## La4Al3Ga (C2/m)
DFT (r2SCAN) results
volume per atom: 26.3 A^3/atom

## BiTe (Fm-3m), +1.5% biaxial strain in the (001) plane
DFT (PBEsol) results
volume per atom: 33.4 A^3/atom
experiment: unstrained BiTe (Fm-3m): volume 33.85 Å³/atom (diffraction)

## V3GaC2 (P63/mmc)
DFT (r2SCAN) results
volume per atom: 10.8 A^3/atom

## B19 TiPd, -0.5% strain applied along the [001] axis
DFT (r2SCAN) results
volume per atom: 15.4 A^3/atom
experiment: unstrained TiPd (Pm-3m): volume 16.08 Å³/atom (diffraction)

## C6F4Cl2 (P21/c)
r2SCAN+D3(BJ) results
volume per atom: 15.1 A^3/atom

## TiCo2IrSi5 (P3m1)
MS-PBEl results
volume per atom: 14.0 A^3/atom

## Cu8Ga (I4/mmm)
DFT (r2SCAN) results
volume per atom: 11.8 A^3/atom

## ZnS (zinc sulfide) (P3m1), -0.8% (11-20) biaxial strain
DFT (r2SCAN) results
volume per atom: 19.4 A^3/atom
experiment: unstrained ZnS (P63mc): volume 19.81 Å³/atom (diffraction)

## Zn8SSe7 (P3m1)
DFT (r2SCAN) results
volume per atom: 22.3 A^3/atom

## NbPt3 (I4/mmm), -1.2% (001) biaxial strain
DFT (r2SCAN) results
volume per atom: 15.5 A^3/atom
experiment: unstrained NbPt3 (P21/m): volume 15.35 Å³/atom (diffraction)

## Rb2PbI4 (C2/m)
DFT (r2SCAN) results
volume per atom: 46.2 A^3/atom

## AgBi2S3Cl (P21/m), -2% (001) biaxial strain
DFT (PBEsol) results
volume per atom: 22.2 A^3/atom
experiment: unstrained AgBi2S3Cl (P21/m): volume 23.39 Å³/atom (diffraction)